DFT results

With DFT-r2SCAN, we obtain for Ni5Al3 in P3m1 an average volume per atom of 12 A^3/atom. With DFT-HSE06, we obtain for Pb₃Cd₂S₃Te₂ in No. 160 an average volume per atom of 27 A^3/atom. With DFT-PBEsol, we obtain for Zr₄N in No. 221 an average volume per atom of 18 A^3/atom. With DFT-r2SCAN, we obtain for La₂CoAlO₆ in No. 148 an average volume per atom of 11 A^3/atom. Calculations on ZrSn₃O₈ in No. 8 with rigid-ion Morse (force field) yield an average volume per atom of 14 A^3/atom. With DFT-PBEsol, we obtain for WCu3 in P4/mmm an average volume per atom of 13 A^3/atom. Calculations on 1:2 ordered perovskite Ba₃MgTa₂O₉ (under 9 GPa pressure) with HISS yield an average volume per atom of 13 A^3/atom. When Ba3MgTa2O9 (P-3m1) at ambient pressure is measured, the volume is 13.65 Å³/atom (diffraction). With MACE-MPA-0 (machine-learned potential), we obtain for Ti₃MoCN in No. 38 an average volume per atom of 13 A^3/atom. Calculations on Ti₄Mo₃ in No. 8 ((010) in-plane biaxial strain of +1%) with DFT-r2SCAN yield an average volume per atom of 16 A^3/atom. With HSE06+D3, we obtain for CaPS₃ in No. 148 (+3% uniaxial deformation along [11̄00]) an average volume per atom of 25 A^3/atom. With MACE-MPA-0 (machine-learned potential), we obtain for pyrite-type PbO2 in Pa-3 (+4.5% uniaxial strain along [001]) an average volume per atom of 14 A^3/atom. In experiments on unstrained PbO2 (P42/mnm), the volume is 13.88 Å³/atom (diffraction). With r²SCAN+D3(BJ), we obtain for Cu₄HfZrSe₆ in No. 6 (+1.6% uniaxial deformation along [010]) an average volume per atom of 21 A^3/atom. With HISS, we obtain for TaGe₂ in No. 180 an average volume per atom of 16 A^3/atom. Experiment gives it a volume of 15.79 Å³/atom (diffraction). With DFT-HSE06, we obtain for Ba₂SrCaP₂O in No. 71 an average volume per atom of 27 A^3/atom. Calculations on Mg₂SeS in No. 115 (-1% uniaxial deformation along [100]) with PBEsol+D3(BJ) yield an average volume per atom of 23 A^3/atom. Calculations on MgLaIrGe2 in I-4m2 (+1.2% uniaxial strain along [001]) with BLYP yield an average volume per atom of 21 A^3/atom.